| Crystal | Space group | Method | Shear modulus [GPa] | Young's modulus [GPa] | observed |
|---|---|---|---|---|---|
| ZnMnTeO6 | P312 | r2SCAN | 66 | 174 | - |
| AgTa3O8 | Ibam | r2SCAN | 88 | 234 | - |
| phosphorus(III) oxide | P21 | r²SCAN+rVV10 | 20 | 48 | - |
| CdSnAs2 | Pbam | r²SCAN+rVV10 | 20 | 54 | CdSnAs2 (I-42d): Young's modulus = 75.3 GPa |
| monostrontium ruthenate | Cmcm | r2SCAN | 81 | 208 | SrRuO3 (Pnma): shear modulus = 60.1 GPa (sound velocities), Young's modulus = 161 GPa (sound velocities) |
| beta-GeSe2 | P21/c | r²SCAN+D4 | 9 | 22 | GeSe2 (amorphous): shear modulus = 11 GPa, Young's modulus = 27.5 GPa |
| beryllium silicide (Be2Si) | Fm-3m | r2SCAN | 58 | 147 | - |
| ordered In0.5Ga0.5Te | Pbca | r2SCAN | 11 | 27 | - |
| InSb4Te7 | P-3m1 | r²SCAN+rVV10 | 17 | 43 | - |
| lead ruthenium iridium oxide (Pb2RuIrO7) | Imma | r2SCAN | 94 | 236 | - |
| FeGa(AsO4)2 | C2/m | r²SCAN+U | 61 | 153 | - |
| beryllium gallium aluminum oxide (Be2Ga2Al4O11) | C2/c | PBEsol | 114 | 284 | - |
| Sr7EuMg8O16 | Pm | r2SCAN | 68 | 169 | - |
| OsSi2P4 | P1 | r2SCAN | 112 | 269 | - |
| zinc iridium sulfide (ZnIr2S4) | C2/m | r2SCAN | 35 | 95 | - |
| B2 CoGa | Pm-3m | r2SCAN | 93 | 239 | - |
| pyrite-type rhodium diselenide | - | r²SCAN+D3 | 58 | 152 | - |
| OsPt3Si2 | P-4m2 | r2SCAN | 79 | 213 | - |
| intermetallic BaMg4Ga | Pmma | r2SCAN | 20 | 49 | - |
| potassium rhodium antimonide (KRhSb) | P4/nmm | r2SCAN | 10 | 25 | - |
| CuSbSe | Pnma | r2SCAN | 25 | 65 | - |
| gallium titanium oxide (Ga2Ti3O8) | R-3m | r2SCAN | 41 | 112 | - |
| SrAlSiN3 | Cc | r2SCAN | 102 | 255 | - |
| intermetallic Ni2CoGa | I4/mmm | r2SCAN | 80 | 211 | - |
| CaAl2SiO6 | C2 | r2SCAN | 88 | 222 | - |
| delafossite YCuO2 | R-3m | r2SCAN | 37 | 101 | - |
| intermetallic TiPt2Cd | I4/mmm | r2SCAN | 70 | 188 | - |
| lanthanum manganese titanium oxide (LaMnTi2O6) | P42/nmc | r2SCAN | 95 | 245 | - |
| CuV2O6 | Pbcn | r2SCAN | 69 | 179 | - |
| Ni5Ge3 | C2/c | r2SCAN | 65 | 174 | - |
| scandium tungsten oxide (Sc7W3O20) | P21212 | r²SCAN+U | 74 | 196 | - |
| scandium titanium nitride (ScTi2N3) | Immm | r2SCAN | 191 | 463 | - |